DFT results

Compound, Symmetry, Theory, Atomic volume [Å³ per atom], measured
MnFeCo3Ni3, C2/m, PBEsol, 11, -
tetragonal U2SbN2, No. 139, SevenNet-l3i5 (machine-learned potential), 19, volume = 18.67 Å³/atom (diffraction)
tetragonal Fe2CoNi4, No. 139, MACE-MPA-0 (machine-learned potential), 11, -
In3GaAl2P6, Cm, r2SCAN, 23, -
orthorhombic Ba2LiCuAs2, No. 38, r2SCAN, 30, -
monoclinic NbMo2Se4Te2, No. 8, rVV10, 24, -
hexagonal CaBi, No. 194, r2SCAN, 35, -
theta-Al2Cu, -, r2SCAN, 14, volume = 14.96 Å³/atom (diffraction)
Pd3Cd, Pm-3m, PET-OMat-S (machine-learned potential), 16, -
monoclinic YPSe, No. 11, PET-MAD-S 1.6 (machine-learned potential), 21, -
orthorhombic La4Pt2Pd2As3P, No. 44, r2SCAN, 22, -
RuAs3, P-1, r2SCAN, 18, -